{"formula": "CuCoMn3O6", "sg": "R-3c", "xc": "PBE+U", "largest local spin magnetic moment μ_spin [Bohr magnetons]": 4.530}
{"formula": "rock-salt LaP", "sg": "Fm-3m", "case": "-1.2% equibiaxial strain in (001)", "xc": "DFT-PBE", "cell volume per atom [Å^3/atom]": 27.2, "observed": "unstrained LaP (Fm-3m): volume = 27.34 Å³/atom (diffraction)"}